Computed values

CdGe2 (cadmium germanide) in R-3m; DFT-r2SCAN; B_0 55 GPa
C16H4Cl4P4 in P-1; r2SCAN+D3(BJ) (remark: doubtful); conduction-band effective mass 1.49 m_e
intermetallic MgFeIr2 in Fm-3m; SOGGA; mean density of states in a window of roughly ±0.2 eV centred on E_F 0.515 states/eV per atom; average electron speed at the Fermi level 3.994 10⁵ m/s; degree of spin polarisation around E_F 71.56 %; max. atomic spin moment m_s 3.091 Bohr magnetons
Au2LiSb (gold lithium antimonide) in P4/mmm; DFT-PBEsol; E_form -0.3 eV atom⁻¹
Sc4RhCo2Hg in R-3m, -2.4% biaxial strain in the (0001) plane; DFT-r2SCAN (remark: doubtful); cell volume per atom 17 Å^3/atom
intermetallic Ti5MoCo4 in P4/mmm; OFR2; calculated band gap 0.0 eV
tungsten disilicide (WSi2) in Pnma, +0.8% isotropic strain within the (001) plane; DFT-HSE06; calculated band gap 0.0 eV [lab value: WSi2 (hexagonal, P6222): band gap = 0.4 eV (film, resistivity vs temperature)]
intermetallic Au4Zn in I4/mmm; WC; mean density of states in a window of roughly ±0.2 eV centred on E_F 0.281 states/eV per atom
HgZn3Se3Te in R3m; DFT-PBEsol; E_form -0.5 eV atom⁻¹
C6H9N5Pd in P-1, under 2 GPa; TASK (remark: doubtful); hole effective mass (harmonic mean over directions) 2.928 m_e
AgSi2Sb2As in Cc; PET-OMat-S (machine-learned potential); arithmetic mean of the Voigt and Reuss shear moduli 18.84 GPa; isotropic Young's modulus in the Voigt–Reuss–Hill (VRH) scheme 50.27 GPa; Poisson's ratio from the Hill-averaged bulk and shear moduli 0.335; longitudinal wave velocity of the polycrystalline aggregate 3.910 km s⁻¹; polycrystalline shear wave velocity 1.949 km s⁻¹; θ_D^el 217.2 K
C23H12F3NO6S4 in P-1, under 2 GPa; PET-OMat-S+D3(BJ) (machine-learned potential); cell volume per atom 10 Å^3/atom [lab value: C23H12F3NO6S4 (P-1) at ambient pressure: volume = 12.19 Å³/atom (300 K, diffraction)]
Ga3Al5P7As in R3m, +1.5% isotropic strain within the (0001) plane; DFT-r2SCAN; cell volume per atom 21 Å^3/atom
Ba2HfBiO6 (barium hafnium bismuth oxide) in P-1, -2.4% isotropic strain within the (010) plane; DFT-PBEsol; calculated band gap 0.0 eV
VAlF5 (vanadium aluminum fluoride) in Immm; mBEEF; max. atomic spin moment m_s 2.745 Bohr magnetons
AuSO4 in I-4; MACE-MPA-0 (machine-learned potential) (remark: without LO-TO splitting); maximum zone-center phonon frequency (no LO-TO splitting) 914 cm^-1
In5C3N in P6_3mc; BEEF-vdW; calculated band gap 0.0 eV
LiFeI4 (lithium iron iodide) in P2/m, collinear AFM, moments changing sign from one (010) plane to the next; r2SCAN+rVV10; cell volume per atom 32 Å^3/atom
SrMnZnSb (strontium manganese zinc antimonide) in P4/nmm; AM05 (remark: not the ground state); mean density of states in a window of roughly ±0.2 eV centred on E_F 0.589 states/eV per atom; degree of spin polarisation around E_F -26.93 %; max. atomic spin moment m_s 2.208 Bohr magnetons
intermetallic Ru2Mn in P-3m1; MACE-MPA-0 (machine-learned potential) (remark: not the ground state); cell volume per atom 14 Å^3/atom
TiW3S4Se4 in P3m1; GAM; calculated band gap 0.0 eV
C10H15N3O8 in P1; HSE06+D3; lattice parameter a 5.265 angstrom; b-axis length 7.641 angstrom; cell length c 8.361 angstrom; crystallographic density D_x 1.655 g/cm³; average nearest-neighbour interatomic distance 1.103 angstrom
intermetallic ReWCr10 in P-1, +3% biaxial (001) strain at constant perpendicular cell length; DFT-HSE06; mean density of states in a window of roughly ±0.4 eV centred on E_F 0.505 states/eV per atom; energy relative to the unstrained structure 44.24 meV/atom; average in-plane stress (tensile positive) 18.57 GPa
RuZrNbN2 (ruthenium zirconium niobium nitride) in R3m, -2% uniaxial deformation along [0001]; rSCAN; mean density of states in a window of roughly ±0.2 eV centred on E_F 0.582 states/eV per atom
monoclinic WO3 in P21/c, +3% shear strain between [010] and [001]; r2SCAN+SOC; conduction-band effective mass 0.45 m_e [lab value: unstrained WO3 (P21/c): electron mass = 0.9 m_e (298 K, approximate value)]
intermetallic MnCo2Pt9 in P4/mmm; AM05; magnetic moment per atom 0.8 μB per atom
Zr2IClBr4 in Cm, ordered, space group Cm, 33% unlike pairs; rev-vdW-DF2 (remark: doubtful: it relaxed to a cell whose proportions differ from the given one's by over 8%); calculated band gap 0.0 eV
intermetallic Pt2Ag3 in I4/mmm; MACE-MPA-0 (machine-learned potential); E_form 0.0 eV atom⁻¹
Mg2Pb5S5Se2 in Cm, at the lattice parameters of Mg2Cd5S5Se2; DFT-HSE06; strong-absorption onset (α = 10 μm⁻¹) 2.452 eV; R at 589 nm 33.39 %; refractive index n (λ = 589 nm) 3.725; absorption index k at 589 nm 0.215; refractive index n (λ = 193 nm) 1.405; absorption index k at 193 nm 1.808
Sc2Te2S in R-3m; optB88-vdW; mean density of states in a window of roughly ±0.2 eV centred on E_F 0.082 states/eV per atom
intermetallic Au3Cu3Sn2 in Pmmm; TM; mean density of states in a window of roughly ±0.2 eV centred on E_F 0.325 states/eV per atom
intermetallic Ag3Ru4 in R-3m; DFT-r2SCAN (remark: doubtful: it includes the strain energy of another functional's geometry); E_form 0.3 eV atom⁻¹